Ir2CoZn, slab model of the (100) surface, approximately 9 Å thick by vdW-DF-C09 → magnetic moment 0.21 μB per atom
Bi2Sb4Se3Te6 (space group P3m1, trigonal), Ti at the Bi position (next to 6 Te), 1/6 substitution by PBEsol+SOC (remark: doubtful: the moment doesn't fit the electron count, so bands are partly filled on this k-mesh) → net spin moment of the cell 0.806 μB, largest spin moment on one atom 0.524 μB, largest orbital moment on one atom, in size 0.074 μB
SrAu2Al2 (space group P4/nmm) by DFT (PBEsol) → formation energy -0.66 eV per atom
Ca2AgCu4Ga3 (space group C222, orthorhombic), Cd at the Ga position (5-fold site), 1/9 substitution by DFT (LDA) → density of states within about 0.4 eV of the Fermi level 0.441 states/eV per atom
Sr3Mg3In8 (space group Immm, orthorhombic) by DFT (r2SCAN) → density of states within about 0.4 eV of the Fermi level 0.326 states/eV per atom
TaWCN(11-20) surface (space group P-6m2, hexagonal), thickness t = 5.8 Å by optB88-vdW → calculated band gap 0.00 eV
BaMg2Si2 (space group I4/mmm, tetragonal), La at the Ba position, 1/5 substitution by r²SCAN+SOC → density of states within about 0.4 eV of the Fermi level 0.303 states/eV per atom
silicon monophosphide (space group P-3m1, trigonal) by r²SCAN-L → calculated widest gap near the Fermi level 0.663 eV, calculated gap between filled and empty levels 0.663 eV; vs observed: SiP (Cmc21): band gap = 1.71 eV
NiAl6(11-20) surface (space group R-3, rhombohedral), thickness t = 11.0 Å by hybrid DFT (HSE06) → work function 4.02 eV
Au5Sn (space group R32, rhombohedral), Lu at the Au position (next to 10 Au and 2 Sn), 1/20 substitution by WC → density of states within about 0.4 eV of the Fermi level 0.315 states/eV per atom
CaCu8Zn4 (space group C2/m, monoclinic), In at the Zn position, 1/8 substitution by r²SCAN+SOC (remark: doubtful: it includes the strain energy of another functional's geometry) → substitution energy 0.58 eV
Ga4Se3S (space group Pmn21), neutral S vacancy, 32-atom cell by r²SCANh → calculated widest gap near the Fermi level 0.950 eV, calculated gap between filled and empty levels 0.950 eV
Fe3Pt5Co2 (space group P2/m, monoclinic) by DFT (r2SCAN) → volume 13.7 Å³ per atom
Hf3N (space group R-3c, rhombohedral) by PET-OMAD-S (machine-learned potential) → volume 16.9 Å³ per atom
Ba2NiB2O6 (space group C2/m, monoclinic) by DFT (PBEsol) (remark: without LO-TO splitting) → highest zone-center phonon 1177 cm⁻¹
LiCuAlGaSe4 (space group I-4) by DFT (r2SCAN) → electron effective mass 0.19 electron masses